Calculated properties

* Na$_{2}$O$_{4}$PtZn (space group P2/m): HSE06 theoretical minimum vertical gap between the valence and conduction bands 3.13 eV, theoretical band gap including spin-orbit coupling 2.77 eV, volumetric mass density 7.02 g/cm^3, energy relative to competing phases 21 meV per atom
* As$_{2}$Ge (space group Pbam): vdW-DF-cx theoretical minimum vertical gap between the valence and conduction bands 0.57 eV [expt.: band gap 1.06 eV]
* BaCdSe2 (space group Pnma): r2SCAN+rVV10 theoretical minimum vertical gap between the valence and conduction bands 1.65 eV
* ordered CdTe$_{0.5}$Se$_{0.5}$ (space group P-4m2): HSE06 theoretical minimum vertical gap between the valence and conduction bands 1.36 eV, theoretical band gap including spin-orbit coupling 1.11 eV
* Li$_{2}$O$_{2}$Pt (space group Immm): HSE06 theoretical minimum vertical gap between the valence and conduction bands 3.76 eV, theoretical band gap including spin-orbit coupling 3.49 eV
* NbO$_{24}$P$_{6}$SbSn$_{2}$ (space group R3): r2SCANh theoretical minimum vertical gap between the valence and conduction bands 4.74 eV, theoretical band gap including spin-orbit coupling 4.68 eV, volumetric mass density 3.66 g/cm^3, energy relative to competing phases -3 meV per atom
* ordered In$_{0.75}$Al$_{0.25}$P (space group P-43m): HSE06 theoretical minimum vertical gap between the valence and conduction bands 2.02 eV, theoretical band gap including spin-orbit coupling 1.99 eV, volumetric mass density 4.24 g/cm^3, energy relative to competing phases 11 meV per atom [expt.: In0.75Al0.25P (alloy, P63mc): band gap 2.05 eV (nanostructure, 300 K, cathodoluminescence)]
* Sc$_{2}$Te$_{3}$ (space group Fddd): HSE06 theoretical minimum vertical gap between the valence and conduction bands 0.70 eV, theoretical band gap including spin-orbit coupling 0.36 eV
* AsSb$_{3}$Te$_{6}$ (space group R3m): HSE06 theoretical minimum vertical gap between the valence and conduction bands 0.43 eV, theoretical band gap including spin-orbit coupling 0.00 eV
* GaP: HSE06 theoretical minimum vertical gap between the valence and conduction bands 2.79 eV [expt.: smallest direct gap 2.9 eV (300 K)]
* ILiMg$_{2}$O$_{6}$ (space group R3): HSE06 theoretical minimum vertical gap between the valence and conduction bands 5.11 eV
* ilmenite FeO$_{3}$Ti (space group R-3): HSE06 theoretical minimum vertical gap between the valence and conduction bands 2.44 eV, volumetric mass density 4.80 g/cm^3, energy relative to competing phases -4 meV per atom [expt.: density 4.72 g/cm³ (ilmenite, from specific gravity)]
* BrC$_{2}$LaO$_{6}$ (space group C2/c): HSE06 theoretical minimum vertical gap between the valence and conduction bands 5.01 eV, theoretical band gap including spin-orbit coupling 4.92 eV
* CdCu$_{2}$S$_{2}$SiTe$_{2}$ (space group C2): HSE06 theoretical minimum vertical gap between the valence and conduction bands 1.62 eV, theoretical band gap including spin-orbit coupling 1.55 eV
* Al$_{3}$Ca$_{3}$O$_{14}$SbSi$_{2}$ (space group P321): HSE06 theoretical minimum vertical gap between the valence and conduction bands 6.17 eV, volumetric mass density 3.65 g/cm^3, energy relative to competing phases -8 meV per atom
* BaO$_{4}$Se (space group I4$_{1}$/a): HSE06 theoretical minimum vertical gap between the valence and conduction bands 6.12 eV
* BaCu$_{2}$S$_{2}$ (space group Pnma): HSE06+D3 theoretical minimum vertical gap between the valence and conduction bands 1.98 eV, theoretical band gap including spin-orbit coupling 1.98 eV, volumetric mass density 5.94 g/cm^3, energy relative to competing phases -47 meV per atom [expt.: band gap 2.3 eV (α)]
* BaO$_{6}$Sb$_{2}$ (space group P-31m): HSE06 theoretical minimum vertical gap between the valence and conduction bands 4.99 eV
* Cd$_{2}$OSe (space group I-42d): HSE06 theoretical minimum vertical gap between the valence and conduction bands 0.84 eV, theoretical band gap including spin-orbit coupling 0.81 eV
* PSe (space group P21/c): HSE06 theoretical minimum vertical gap between the valence and conduction bands 2.97 eV, theoretical band gap including spin-orbit coupling 2.89 eV
* alpha-PbO2 (space group Pbcn): HSE06 theoretical minimum vertical gap between the valence and conduction bands 0.28 eV, theoretical band gap including spin-orbit coupling 0.29 eV [expt.: PbO2 (β, P42/mnm): optical gap 1.7 eV]
* Ta2O5 (space group Pmmn): HSE06 theoretical minimum vertical gap between the valence and conduction bands 4.52 eV, theoretical band gap including spin-orbit coupling 3.85 eV [expt.: Ta2O5 (Amm2): band gap 4.0 eV (powder, diffuse reflectance); Ta2O5 (phase not stated): band gap 4.2 eV (300 K)]
* CdSiAsP (space group I212121): r²SCAN theoretical minimum vertical gap between the valence and conduction bands 1.50 eV
* MoO$_{6}$V$_{3}$ (space group R32): HSE06 theoretical minimum vertical gap between the valence and conduction bands 0.80 eV